Computed values

Q: What does DD-PBE0 give for monoclinic SnCu₄SiS₆ in Cm, #8 ((001)-plane biaxial strain: -2.4%)?
A: The calculated smallest direct gap is 1.226 eV.
In the lab, unstrained Cu2Sn0.5Si0.5S3 (alloy, Cc) shows a band gap of 1.4 eV.

Task: estimate the PBEsol result for Cs3TeO4Cl in P-43m.
Answer: calculated smallest direct gap 3.125 eV

Task: estimate the HISS+SOC result for monoclinic Ga₂Ag₂STe₃ in C2, #5 (under an applied pressure of 3 GPa).
Answer: calculated smallest direct gap 1.865 eV

Q: What does GW (G0W0@PBE) give for rhombohedral SnPS₃ in R-3, #148?
A: The calculated smallest direct gap is 2.513 eV.

Task: estimate the PBEsol result for monoclinic AlGaCaSe₂S₂ in P2₁, #4.
Answer: calculated smallest direct gap 1.257 eV

Task: estimate the r2SCANh result for rhombohedral Al₂Ga₃P₄Sb in R3m, #160.
Answer: calculated smallest direct gap 0.898 eV

Task: estimate the r2SCAN result for ZrSn3S7Se in R3m.
Answer: calculated smallest direct gap 0.985 eV

Q: What does HSE12s give for rhombohedral GaKC₂O₆ in R-3, #148 (constrained to the KAlC₂O₆ lattice)?
A: The calculated smallest direct gap is 7.281 eV.

Task: estimate the HSE06 result for rhombohedral AgBr₃ in R-3m, #166.
Answer: calculated smallest direct gap 1.546 eV

Q: What does HSE12 give for orthorhombic TaMg₃N₃ in Cmcm, #63 ((100) in-plane biaxial strain of +2%, no out-of-plane cell relaxation)?
A: The calculated smallest direct gap is 0.294 eV.

Task: estimate the LDA (VWN) result for tetragonal ZnMg₂N₂ in I4/mmm, #139 (under an applied pressure of 12 GPa) (remark: doubtful: the gap is so narrow that the bands may be crossed or inverted).
Answer: calculated smallest direct gap 0.253 eV

Task: estimate the GW (G0W0@r2SCAN) result for CaPtO3 in Cmcm.
Answer: calculated smallest direct gap 3.029 eV